{"compound": "In₂SeS", "space_group": "P3m1", "system": "atomically thin sheet, 4 monolayers", "method": "HSE06@PBE", "theoretical band gap [eV]": 1.30}
{"compound": "Hf₃TiSi₈", "space_group": "C222", "method": "optB88-vdW", "theoretical band gap [eV]": 0.00}
{"compound": "zinc-blende SnC (110) surface", "system": "d_slab = 7.1 Å, hydrogen termination", "method": "HSE06@PBE", "theoretical band gap [eV]": 2.91}
{"compound": "LiSbS2", "space_group": "C2/c", "system": "(001) surface, 10.9 Å film", "method": "HSE03", "remark": "doubtful: the k-points may have missed a band edge, or a crossing of bands", "theoretical band gap [eV]": 0.33}
{"compound": "SiO₂", "system": "film, in (001) orientation,, roughly 9 Å in thickness, outermost O sites occupied by S", "method": "RPBE+D3", "theoretical band gap [eV]": 3.19}
{"compound": "TaV2Nb3C6", "space_group": "C2/m", "method": "DFT (PBE)", "theoretical band gap [eV]": 0.00}
{"compound": "Cd3ZnSSe3", "space_group": "Cm", "system": "(010) surface, 8.3 Å film", "method": "WC", "theoretical band gap [eV]": 1.92}
{"compound": "Al₅PAs₄ (112̄0) surface", "space_group": "R3m", "system": "thickness t = 8.0 Å", "method": "rev-vdW-DF2", "theoretical band gap [eV]": 1.21}
{"compound": "MgCdS₂", "space_group": "P3m1", "method": "HSE06 hybrid DFT", "theoretical band gap [eV]": 2.98}
{"compound": "LaCoSi", "system": "(100) film, about 8 Å thick (on the ordered crystal's own axes)", "method": "DFT (PBE)", "theoretical band gap [eV]": 0.00}
{"compound": "rutile MgF₂ (001) surface", "space_group": "P4₂/mnm", "system": "thickness t = 4.5 Å", "experiment": "bulk MgF2 (P42/mnm): band gap 12.4 eV (reflectance)", "method": "PW91", "theoretical band gap [eV]": 5.67}
{"compound": "Mg₂SSe (112̄0) surface", "space_group": "R3m", "system": "thickness t = 4.1 Å", "method": "DFT (PBE)", "theoretical band gap [eV]": 2.83}
{"compound": "Pt5PdSi3", "space_group": "C2", "system": "(100) surface, 12.3 Å film", "method": "DFT (PBE)", "theoretical band gap [eV]": 0.00}
{"compound": "Ge", "space_group": "Cmcm", "method": "r2SCAN meta-GGA", "remark": "doubtful: so small a gap may close between the k-points", "theoretical band gap [eV]": 0.08}
{"compound": "HfMoSe2Te2", "system": "sheet", "method": "HSE06 hybrid DFT", "theoretical band gap [eV]": 0.00}
{"compound": "CsSbO₂ (001) surface", "space_group": "C2/c", "system": "thickness t = 4.7 Å", "method": "LAK", "theoretical band gap [eV]": 2.77}
{"compound": "Ta2O5", "space_group": "Cmmm", "system": "(010) surface, 6.4 Å film", "experiment": "bulk Ta2O5 (phase not stated): band gap 4.2 eV (300 K)", "method": "DFT-LDA", "theoretical band gap [eV]": 1.86}
{"compound": "YAlO₃", "space_group": "R3̄c", "method": "DFT (PBE)", "theoretical band gap [eV]": 5.11}
{"compound": "GeSn₃", "space_group": "R3m", "method": "RPBE", "theoretical band gap [eV]": 0.00}
{"compound": "cubic InP (110) surface", "space_group": "F4̄3m", "system": "thickness t = 10.5 Å", "experiment": "bulk InP (sphalerite, F-43m): band gap 1.35 eV (at Γ)", "method": "DFT (PBEsol)", "theoretical band gap [eV]": 1.00}
{"compound": "TaNbP₂", "space_group": "C2", "method": "revTPSS", "theoretical band gap [eV]": 0.00}
{"compound": "NaYS2", "space_group": "R-3m", "system": "(11-20) surface, 9.8 Å film", "experiment": "NaYS2 (R-3m): band gap 4.01 eV (doped, band edge in photoluminescence excitation)", "method": "r2SCAN meta-GGA", "theoretical band gap [eV]": 2.25}
{"compound": "Ga₃PAs₂ (100) surface", "space_group": "Imm2", "system": "thickness t = 3.9 Å", "method": "DFT (PBEsol)", "theoretical band gap [eV]": 1.59}
{"compound": "Co4SiGe", "space_group": "P21/m", "system": "(010) surface, 5.6 Å film", "method": "DFT-LDA", "theoretical band gap [eV]": 0.00}
{"compound": "ZrSiN₂F₂", "system": "film, in (010) orientation,, roughly 7 angstroms thick, using the ordered phase's crystallographic axes", "method": "HSE06@PBE", "theoretical band gap [eV]": 4.07}
{"compound": "PdNiSi₂", "space_group": "P2₁/m", "method": "DFT (PBEsol)", "theoretical band gap [eV]": 0.00}
{"compound": "AgPb₄O₄Cl", "space_group": "P4/n", "system": "atomically thin sheet, 2 monolayers", "method": "DFT-LDA", "theoretical band gap [eV]": 2.31}
{"compound": "TiAu2", "space_group": "I4/mmm", "system": "(001) surface, 8.5 Å film", "method": "DFT (PBE)", "theoretical band gap [eV]": 0.00}
{"compound": "Ga₂SeS", "space_group": "P3̄m1", "method": "vdW-DF-C09", "theoretical band gap [eV]": 1.17}
{"compound": "wurtzite GaAs (101̄0) surface", "space_group": "P6₃mc", "system": "thickness t = 10.3 Å", "experiment": "bulk GaAs (zincblende, F-43m): band gap 1.4 eV", "method": "DFT-LDA", "theoretical band gap [eV]": 0.97}
{"compound": "BiSbTe₃", "space_group": "R3̄m", "method": "DFT-LDA", "remark": "doubtful: the gap is so narrow that the bands may be crossed or inverted", "theoretical band gap [eV]": 0.03}
{"compound": "InSb₂S₄Cl", "space_group": "C2/m", "system": "atomically thin sheet, 2 monolayers", "experiment": "bulk InSb2S4Cl (C2/m): band gap 1.8 eV (UV-vis diffuse reflectance)", "method": "PBE+D3(BJ)", "theoretical band gap [eV]": 1.58}